When Ba4Ga4SnSe12 (P-421c) is measured, the band gap is 2.16 eV (tetragonal). When Ba4Ga4SnSe12 (P-421c) is calculated with B3LYP, the calculated direct band gap is 2.54 eV.
As measured, RbI (Fm-3m) has an electronic permittivity of 2.6 (square of refractive index). We ran r2SCANh on B1 RbI and found that its high-frequency relative permittivity is 2.61.
In the lab, Nb2CuTl3Se12 (P21/c) shows a volume of 26.09 Å³/atom (175 K, diffraction). We ran revTPSS on Nb2CuTl3Se12 (P21/c) and found that its atomic volume is 27 Å3/atom.
When inverse spinel Fe2MgO4 (Imma) is calculated with DFT-PBEsol (remark: the same as without the splitting, since it is a metal in PBEsol), the maximum phonon frequency at Γ with the non-analytical term correction is 626 1/cm.
Experiment gives SrCO3 (Pnma) a formation enthalpy of -1220.1 kJ/mol (298 K). When strontianite (SrCO3) is calculated with DFT-PBEsol, the E_f is -2.4 eV atom⁻¹.
Experiment gives Sn5Cu6 (C2/c) a formation enthalpy of -77.4 kJ/mol (η', 298 K). When Sn5Cu6 (C2/c) is calculated with PBE+D3, the E_f is 0.0 eV atom⁻¹.
Experimentally, PtSb2 (Pa-3) has a = 6.44 Å. We ran revPBE on pyrite-type PtSb2 (Pa-3) and found that its length of lattice vector a is 6.584 angstrom.
As measured, Bi2Cs3Br9 (P-3m1) has a volume of 38.79 Å³/atom (diffraction). When Bi2Cs3Br9 (P-3m1) is calculated with BLYP, the atomic volume is 46 Å3/atom.
We ran r2SCAN+D3 on Cr2S3O12 (R-3) (remark: D3 may have made this false) and found that its spin moment at the Cr site is 2.44 Bohr magnetons.
Experimentally, Ti3O7H2 (layered trititanate, C2/m) has a band gap of 3.65 eV (nanostructure, UV-vis diffuse reflectance). When Ti3O7H2 (C2/m) is calculated with HSEsol, the calculated band-gap energy is 4.9 eV.
When KZn4B3O9 (P2/c) is measured, the volume is 12.70 Å³/atom (diffraction). When KZn4B3O9 (P2/c) is calculated with r2SCANh, the atomic volume is 13 Å3/atom.
In the lab, InZr2C (P63/mmc) shows a = 3.34, c = 14.91 Å (MAX phase). When InZr2C MAX phase is calculated with DFT (r2SCAN), the length of lattice vector a is 3.363 angstrom and the c-axis length is 15.029 angstrom.
When Cr2Sr3O8 (R-3m) is calculated with PBE0, the spin moment at the Cr site is 0.75 Bohr magnetons.
Measurements on TiSrO3 (Pm-3m) find a formation enthalpy of -398.9 kcal/mol. When cubic TiSrO3 is calculated with DFT (r2SCAN), the E_f is -3.5 eV atom⁻¹.
When ZnO (P63mc) is measured, the electronic permittivity is 3.75 (wurtzite). When wurtzite ZnO (with r2SCAN cell and atomic positions) is calculated with DFT-PBEsol (remark: on the structure from r²SCAN), the high-frequency relative permittivity is 5.32.
When hexagonal VSi2 is calculated with MS2, the magnetic moment is 0.0 μB/atom.
We ran revTPSS on C14 Mn2Sc (P63/mmc) and found that its atomic volume is 14 Å3/atom.
We ran r2SCAN+D3 on Ga2SrO4 (P21/c) and found that its length of lattice vector a is 8.340 angstrom, its b lattice parameter is 8.955 angstrom, its c-axis length is 10.661 angstrom and its unit-cell angle β is 93.96 °.
Measurements on KBr (Fm-3m) find a C44 of 5.08 GPa (B1, single crystal, 298 K, adiabatic). When rock salt KBr is calculated with RPBE, the elastic stiffness c33 is 21.9 GPa, the elastic stiffness c44 is 5.3 GPa and the elastic stiffness c66 is 5.3 GPa.
When HgBaS2 (Pmc21) is measured, a = 4.217, b = 14.409, c = 7.335 Å (296 K, diffraction, on the paper's own axes). When HgBaS2 (Pmc21) is calculated with DFT-PBE, the length of lattice vector a is 4.269 angstrom, the b lattice parameter is 14.577 angstrom and the c-axis length is 7.435 angstrom.
When InVO4 (Cmcm) is calculated with MS2, the elastic stiffness c33 is 144 GPa, the elastic stiffness c44 is 45.8 GPa and the elastic stiffness c66 is 35.2 GPa.
In experiments on CoBr2 (P-3m1), a = 3.7, c = 6.13 Å (CdI2 type (C6)). When CoBr2 (P-3m1) is calculated with BLYP (remark: it relaxed far from the starting structure), the length of lattice vector a is 3.868 angstrom and the c-axis length is 10.699 angstrom.
As measured, CuI (F-43m) has a formation enthalpy of -67.8 kJ/mol (marshite, 298 K). When zinc blende CuI is calculated with PBE+D3, the E_f is 0.0 eV atom⁻¹.
When YCl3 (C2/m) is calculated with HSE06+D3, the calculated direct band gap is 5.99 eV.
When K2Mo3O10 (C2/c) is calculated with HSE06+D3, the length of lattice vector a is 13.951 angstrom, the b lattice parameter is 7.844 angstrom, the c-axis length is 8.747 angstrom and the unit-cell angle β is 99.42 °.
Experimentally, RbBr (Fm-3m) has a refractive index of 1.553 (powder, at 589 nm, grain immersion in white light). We ran hybrid DFT (HSE06) on B1 RbBr (at the r2SCAN+rVV10 geometry) (remark: on the structure from r²SCAN+rVV10, of the electrons alone, at long wavelengths) and found that its n is 1.56 and its optical birefringence is 0.000.
In experiments on Sr (Fm-3m), a = 6.085 Å (diffraction). When Sr (Fm-3m) is calculated with rev-vdW-DF2, the length of lattice vector a is 5.938 angstrom.
As measured, MnAs (P63/mmc) has an ordered moment of 2.7 μB (powder, for Mn, 293 K, form factor extrapolated to H = 0, neutron diffraction) and an ordered moment of 0.23 μB (NiAs type, for As, induced, antiparallel to Mn moment, neutron diffraction). We ran DFT-PBE on α-MnAs (P63/mmc) and found that its spin moment at the Mn site is 2.89 Bohr magnetons and its spin moment at the As site is 0.11 Bohr magnetons.
When fluorite EuF2 is calculated with r2SCANh (remark: without LO-TO splitting), the top zone-centre optical mode is 288 1/cm.
We ran DFT-PBE on Ga3Ce3Ge2O10S3 (P-62c) and found that its length of lattice vector a is 10.224 angstrom and its c-axis length is 7.437 angstrom.
In experiments on BN (F-43m), the volume is 5.91 Å³/atom (diffraction). We ran optB86b-vdW on BN (F-43m) and found that its atomic volume is 6 Å3/atom.
Experiment gives La (P63/mmc) a volume of 37.42 Å³/atom (diffraction). We ran optB86b-vdW on alpha-La and found that its atomic volume is 35 Å3/atom.